Computed values

ScPb3(111) surface in Pm-3m by r2SCAN meta-GGA => E_vac − EF 3.87 eV
ZrBeSi(20-23) surface in P63/mmc by r2SCAN meta-GGA => surface energy γ 2.22 J/m^2
HgGeF6 in P42/m by r2SCAN meta-GGA => electronic contribution to the dielectric constant from r2SCAN 2.73
Ca3Sc4O8 in R-3m by r2SCAN meta-GGA => G 94 GPa, E-modulus 232 GPa
CuSb2(310) surface in Fm-3m by r²SCAN+rVV10 => surface energy γ 0.42 J/m^2
Mg3B5C in Cmmm by r2SCAN meta-GGA => calculated energy gap 0.00 eV
spinel MgCo2O4, temperature: 300 by Boltzmann equation in r²SCAN => mean κ_lat at T = 300 K obtained by solving the phonon Boltzmann equation with r2SCAN force constants 64.16 W/mK, smallest principal value of the lattice thermal conductivity tensor at 300 K from the Boltzmann transport equation with r²SCAN 64.16 W/mK, lattice thermal conductivity anisotropy ratio κ_max/κ_min at 300 K (BTE, r2SCAN) 1.00, average phonon linewidth-to-frequency ratio at 300 K from the Boltzmann transport equation with r2SCAN 0.39 %, relative coherence contribution to the lattice thermal conductivity at 300 K (BTE, r2SCAN) 1.68 %
orthorhombic GeS in Pnma by HSE06 hybrid DFT => calculated Eg^dir 0.67 eV, calculated electronic band gap Eg with SOC included 0.33 eV; vs measured: smallest direct gap = 1.6 eV (single crystal, room-temperature absorption), band gap = 1.8 eV (orthorhombic)
Al2Si3C2 in Imma by r2SCAN meta-GGA => crystal density 2.82 g/cm³, E_hull (compound itself excluded from the hull) 663 meV/atom, atomisation energy per atom 4.71 eV per atom, N(EF) 0.29 per eV per atom
SOF2 in P21/c by HSE06+D3 => calculated Eg^dir 7.35 eV, crystal density 2.10 g/cm³, E_hull (compound itself excluded from the hull) -27 meV/atom
Si6Sb3As in Pm, temperature: 300 by r²SCAN+rVV10 => r2SCAN-BTE phonon thermal conductivity at 300 K, maximised over all directions 33.39 W/mK, average LTC at 300 K excluding isotope scattering, from r2SCAN Boltzmann transport calculations 18.05 W/mK, four-phonon scattering rate of heat-carrying phonons normalized to their total rate at 300 K (Boltzmann equation, r2SCAN functional) 8.1 %, thermal-conductivity-weighted median phonon mean free path at 300 K from r2SCAN BTE calculations 161.0 nm, lattice thermal conductivity along the a axis at 300 K from the Boltzmann transport equation with r2SCAN 15.98 W/mK, lattice contribution to the thermal conductivity along b at 300 K (Boltzmann transport, r2SCAN meta-GGA) 33.39 W/mK
Be5Te4S in C2 by r²SCAN+rVV10 => average volume per atom 20.6 Å³/atom
Cs2AgAl3Te6 in C2/c by r2SCAN meta-GGA => net magnetization 0.00 μB per atom
TiGeWO6 in Cmmm by r²SCAN, with HSE06's ε∞ => εs 30.5
VTc3 in Fm-3m by r2SCAN meta-GGA => net magnetization 0.17 μB per atom
Bi2Sb(051) surface in Imma by r²SCAN+rVV10 => surface energy γ 0.32 J/m^2